{"compound": "SiC", "space_group": "#119", "system": "+2% (001) biaxial strain", "method": "PBE+D3(BJ)-ATM", "cell volume per atom [Å³/atom]": 10.7, "experiment": "unstrained SiC (R3m): volume 10.35 Å³/atom (diffraction)"}
{"compound": "H2SO3", "space_group": "P1", "method": "rev-vdW-DF2", "cell volume per atom [Å³/atom]": 10.9}
{"compound": "Ag3CuIn2Sn2", "space_group": "#6", "system": "+2.4% (100) biaxial strain", "method": "PET-OMat-S (machine-learned potential)", "cell volume per atom [Å³/atom]": 21.9}
{"compound": "GaAl2", "space_group": "#139", "method": "PET-OMAD-S (machine-learned potential)", "cell volume per atom [Å³/atom]": 16.5}
{"compound": "gamma-InSe", "method": "PBE+D3(BJ)", "cell volume per atom [Å³/atom]": 29.3}
{"compound": "MgZn3O4", "space_group": "Pmm2", "method": "PET-OMat-S (machine-learned potential)", "cell volume per atom [Å³/atom]": 12.4}
{"compound": "ordered ZnSe0.5Te0.5", "space_group": "#156", "method": "revTPSS", "cell volume per atom [Å³/atom]": 25.0}
{"compound": "double perovskite Ba2CoMoO6", "method": "r2SCAN", "cell volume per atom [Å³/atom]": 13.1, "experiment": "volume 13.22 Å³/atom (diffraction)"}